Computed values

| Formula | Symmetry | System | Functional | Remark | ω_max(Γ) [cm^-1] | experimental value |
|---|---|---|---|---|---|---|
| rutile SnO₂ | P4₂/mnm, tetragonal | - | RPBE | without LO-TO splitting | 675 | highest zone-centre phonon 779.2 cm⁻¹ (rutile, powder, Raman) |
| fluorite-type CoSi₂ | Fm3̄m, cubic | +2% (001) biaxial strain, out-of-plane dimension fixed | PW91 | without LO-TO splitting | 312 | - |
| corundum-type In2O3 | R-3c | +1.5% shear strain between [1-100] and [0001] | r2SCAN | without LO-TO splitting | 612 | In2O3 (R-3c): highest zone-centre phonon 590 cm⁻¹ (the highest Raman-active mode, of Eg symmetry, at room temperature, by Raman scattering, on a powder) |
| GaBAsSb | R3m, rhombohedral | - | SevenNet-l3i5 (machine-learned potential) | without LO-TO splitting | 555 | - |
| ordered AlP₀.₅As₀.₅ | C2, monoclinic | - | GFN1-xTB (tight binding) | without LO-TO splitting | 406 | - |
| SrCuNiAs₂ | I4̄m2, tetragonal | - | SevenNet-0 (machine-learned potential) | without LO-TO splitting | 163 | - |
| Ga₅AlAs₆ | R3, rhombohedral | - | PBE | without LO-TO splitting | 335 | - |
| lonsdaleite Si | - | +1% (101̄0) biaxial strain, out-of-plane dimension fixed | PBEsol | without LO-TO splitting | 496 | unstrained Si (4-layer polytype, P63/mmc): highest zone-centre phonon 516 cm⁻¹ (powder, Raman at room temperature) |
| Ni₂PCl | P4̄m2, tetragonal | +1% isotropic strain within the (001) plane | WC | without LO-TO splitting | 502 | - |
| CsCl-type AuMg | - | uniaxial strain ∥ [001]: +2.4% | PET-OMat-S (machine-learned potential) | without LO-TO splitting | 188 | - |
| AgCuAl₃ | P3m1, trigonal | - | EAM (force field) | without LO-TO splitting | 288 | - |
| alpha-Sn | - | uniaxial strain ∥ [001]: +1.6% | PET-OMAD-S (machine-learned potential) | without LO-TO splitting | 182 | Sn (diamond cubic (alpha-Sn), Fd-3m): highest zone-centre phonon 198 cm⁻¹ (film, 300 K, Raman spectroscopy) |